DFT-PBEsol gives Hf₃P₂S₃ (P6̄2m) (remark: without LO-TO splitting) a highest zone-center phonon frequency of 406 cm⁻¹.
SCC-DFTB (tight binding) gives R8 silicon (R3̄) (P = 5 GPa) (remark: without LO-TO splitting) a highest zone-center phonon frequency of 504 cm⁻¹. In the lab, Si (Fd-3m) at ambient pressure shows a highest zone-centre phonon of 520 cm⁻¹ (Raman scattering).
PBE+D3(BJ) gives zinc-blende ZnTe (remark: without LO-TO splitting) a highest zone-center phonon frequency of 183 cm⁻¹. In the lab, it shows a highest zone-centre phonon of 176.8 cm⁻¹ (inelastic neutron scattering at room temperature).
DFT-PBEsol predicts that Cd₄S₃Se (P3m1) (remark: without LO-TO splitting) has a highest zone-center phonon frequency of 292 cm⁻¹.
GFN1-xTB (tight binding) gives titanium(IV) sulfide (P3̄m1) (ε_biax = +1.5% in the (0001) plane) (remark: doubtful: it relaxed to a cell whose proportions differ from the given one's by over 8%; without LO-TO splitting) a highest zone-center phonon frequency of 307 cm⁻¹.
optB88-vdW predicts that 1T-titanium diselenide (P = 3 GPa) (remark: without LO-TO splitting) has a highest zone-center phonon frequency of 300 cm⁻¹.
PET-OMat-S+D3(BJ) (machine-learned potential) predicts that Zn₂Cl₃Br (P3m1) (remark: without LO-TO splitting) has a highest zone-center phonon frequency of 268 cm⁻¹.
SevenNet-l3i5 (machine-learned potential) gives GeSnN2 (R-3m) (remark: without LO-TO splitting) a highest zone-center phonon frequency of 547 cm⁻¹.